HSE06 hybrid DFT run on rhombohedral barium magnesium selenide Ba4MgSe5 (R-3m) finished: calculated band gap = 2.7 eV
DFT (PBEsol) run on monoclinic ordered GaP0.25As0.75 (Pm) (remark: without LO-TO splitting) finished: ω_max(Γ) = 348 1/cm
r2SCAN meta-GGA run on monoclinic ordered CdS0.25Se0.75 (Pm), (001) biaxial strain, ε = -1.6% finished: mean atomic volume = 28 Å3/atom
PBEsol+D3(BJ) run on tetragonal gallium aluminum nitride GaAl2N3 (P4/nmm) finished: calculated direct gap E_g,dir = 2.341 eV [expt.: GaAl2N3 (alloy, P63mc): band gap 4.87 eV (film, optical transmittance and reflectance)]
r2SCAN meta-GGA run on tetragonal Al2 As3 B1 (I-4m2), (001) biaxial strain, ε = +1.5% finished: calculated band gap = 1.1 eV
HSE06 hybrid DFT run on triclinic As8 Ge4 Mg3 Zn1 (P1) finished: average distance d_avg from Mg to the 4 nearest atoms = 2.610 Å
r2SCAN meta-GGA run on orthorhombic bismuth indate (Pnma) finished: formation energy per atom = -1.5 eV per atom
MS1 run on tetragonal intermetallic Ni2Co3 (I4/mmm) finished: calculated band gap = 0.0 eV